triclinic C40H24S2 in P-1
functional: HSE06+D3(BJ)
calculated smallest direct gap: 1.257 eV
experiment: C40H24S2 (P-1): optical gap = 1.81 eV (film, UV-vis absorption onset)

tetragonal NiAgIr6 in P4/mmm, with the lattice vectors of PtAgIr6
functional: PBEsol
calculated band gap: 0.0 eV

trigonal InBN2 in P3m1
functional: r2SCAN
calculated smallest direct gap: 1.199 eV

tetragonal Ta2Co in I4/mcm, -1% (110) biaxial strain
functional: EAM (force field)
volume: 16 Å³/atom
experiment: unstrained Ta2Co (I4/mcm): volume = 15.49 Å³/atom (diffraction)

orthorhombic Pb2MgSnS4 in Pmm2
functional: r2SCAN
volume: 24 Å³/atom

Pd5CuCd4 in P4/mmm, +3% uniaxial strain along [110]
functional: r2SCAN
lattice constant a: 3.102 Å
lattice constant c: 17.09 Å
density: 10.56 g/cm³
mean distance to the nearest neighbour: 2.739 Å
shortest distance from Pd to its first shell of neighbours: 2.594 Å
longest distance from Pd to its first shell of neighbours: 3.102 Å

rhombohedral La2ScTe in R-3m
functional: r2SCAN
energy of formation: -0.7 eV/atom

monoclinic ordered In4PbAs0.5P1.5 in Pm
functional: PBEsol+D3(BJ)
remark: doubtful: it includes the strain energy of another functional's geometry
energy of formation: 0.0 eV/atom